DFT results

crystal & space group & system & lab value & method & remark & result \\
\hline
Bi2Te2Se & R-3m & (0001) surface & - & r²SCAN+rVV10 & - & E_surf 0.15 J/m2 \\
Mg2Al2B6O & R-3m & spin-orbit: if heavy & - & r2SCAN & - & minimum over directions of the phonon-limited resistivity ρ at 300 K (r2SCAN, with SOC correction if any) 2.60 uOhm cm; ratio of worst-direction to best-direction resistivity in r2SCAN, after any SOC correction 148.87; phonon contribution to the electrical resistivity at 77 K (Ziman formula) 0.10 uOhm cm; (1/ρ)(dρ/dT) of the phonon-limited resistivity at 300 K in r2SCAN with any SOC correction 0.625 % per K; electron transport relaxation time τtr at 300 K (Drude model, r2SCAN, incl. any SOC correction) 52.4 fs; plasma frequency ωp (r²SCAN, with any spin-orbit correction) 4.90 eV \\
LiBa3GaP2H2S & Pmm2 & - & - & r2SCAN & - & computed bandgap energy 1.21 eV \\
NbRuSn & F-43m & - & - & linear response in r²SCAN & - & λe-ph 1.57 \\
delafossite AlCuO₂ & #166 & temperature: 300, grain: 20 & thermal conductivity 3.5 W/(m K) (delafossite, 298 K, bulk material) & r²SCAN+U & - & r²SCAN+U Boltzmann transport lattice thermal conductivity κ_lat along [001] at 300 K 67.11 W/mK \\
tetragonal AgI & #129 & - & AgI (phase not stated): electron mass 0.53 m_e (weighted average over directions) & r²SCAN+rVV10 & - & electron effective mass for density of states calculations 0.24 m0; density of states effective mass of holes mdh 1.46 m0; smallest splitting between the lowest and next conduction bands near the conduction band minimum 2.58 eV; electron effective mass in the lightest direction 0.24 m0; largest principal value of the conduction-band effective mass tensor 0.27 m0; abs(Ec↑ − Ec↓) 0.00 eV \\
rhombohedral Ti₄SiN₃ & #166 & - & - & r2SCAN & - & density ρ 5.00 g/cm^3; energy relative to the most stable decomposition products 33 meV/atom; atomisation energy per atom 6.34 eV/atom; DOS(EF) 0.38 per eV per atom \\
monoclinic In₂ZnSeS₃ & #10 & - & - & r²SCAN+rVV10 & - & V/N 23.8 A^3/atom \\
TcGa2Sn & P-421m & - & - & r²SCAN+rVV10 & - & bulk elastic modulus 117 GPa \\
cubic W₂HfO₈ & - & - & - & r²SCAN+U & - & shear modulus G 34 GPa; modulus of elasticity in tension 92 GPa \\
rhombohedral CuNi₃MnGd & #160 & - & - & r2SCAN & - & net spin moment 0.35 μB/atom \\
orthorhombic AlAuTe₂ & #72 & - & - & r²SCAN+rVV10 & - & V/N 29.3 A^3/atom \\
CdCl2 & R-3m & temperature: 300 & - & Boltzmann equation in r²SCAN+rVV10 & - & r2SCAN BTE lattice thermal conductivity at 300 K, averaged over x, y and z 2.78 W/mK; lowest directional κL at 300 K (r2SCAN+vdW) 0.94 W/mK; lattice thermal conductivity anisotropy ratio κ_max/κ_min at 300 K (BTE, r2SCAN) 3.94; mode-averaged phonon linewidth normalized by frequency at 300 K in r2SCAN with van der Waals corrections 4.6 %; off-diagonal share of the lattice thermal conductivity at 300 K from r2SCAN Boltzmann transport 4.55 % \\
tetragonal Zn₈Mg₁₉N₁₈ & #139 & - & - & r2SCAN & - & formation energy -0.68 eV/atom \\
rhombohedral Cs₃Na₃Be₃B₄O₁₂ & #160 & - & - & PBEsol & - & maximum thickness-shear mode (TSM) coupling k² 3.2 %; largest thin-film transverse piezoelectric coefficient e31,f 0.31 C m⁻²; max. harvester FoM e31,f²/ε 1.5 GPa \\
tetragonal WCu₂O₄ & #141 & - & WCu2O4 (P1): volume 12.58 Å³/atom (diffraction) & r²SCAN+U & - & V/N 14.6 A^3/atom \\
SnGeSe2 & P21/c & temperature: 600, bands: hse06, carriers: electrons, doping: 19 & - & phonons at Γ and the response to a field (r²SCAN+rVV10) & - & static dielectric constant εs (AMSET input) 26.6; effective phonon energy for polar optical scattering 21 meV \\
hexagonal WNbTi₂C₄ & #194 & - & - & r2SCAN & - & bulk elastic modulus 308 GPa \\
FeGaAl2O6 & R3 & temperature: 300, grain: 20 & - & Boltzmann equation in r²SCAN+U & without scattering by spins & average lattice thermal conductivity at 300 K from the Boltzmann transport equation with r2SCAN+U 15.56 W/mK; lattice thermal conductivity along the least conductive direction at 300 K (BTE, r2SCAN+U) 15.13 W/mK; κ_lat anisotropy ratio (max/min) at 300 K from BTE calculations using r2SCAN with a Hubbard U correction 1.09; orientationally averaged lattice contribution to the thermal conductivity for a crystallite size of 20 nm at 300 K (DFT+U, r2SCAN functional) 4.9 W/mK \\
Cu3Mg2SbO6 & R-3c & - & - & r2SCAN & - & density ρ 5.34 g/cm^3; energy relative to the most stable decomposition products -23 meV/atom; atomisation energy per atom 4.59 eV/atom \\
TlBiNiMnO6 & Pc & - & - & r2SCAN & - & formation energy -1.36 eV/atom \\
monoclinic WO₂F & #15 & - & - & r²SCAN+U & - & density ρ 6.59 g/cm^3; energy relative to the most stable decomposition products 60 meV/atom \\
Mn₂Ta Laves phase & - & - & volume 13.26 Å³/atom (diffraction) & r2SCAN & - & V/N 14.2 A^3/atom \\
CuAu-I ordered InGaAs2 & P-4m2 & (001) surface & - & r²SCAN+rVV10 & - & E_surf 0.90 J/m2 \\